Benchmark for C4H10Hg2O6P2 (P21/c)

### Volume
| source | value | notes |
|---|---|---|
| r²SCAN+rVV10 | 10.26 Å³/atom | calculated |
| lab | 10.56 Å³/atom | 293 K, diffraction |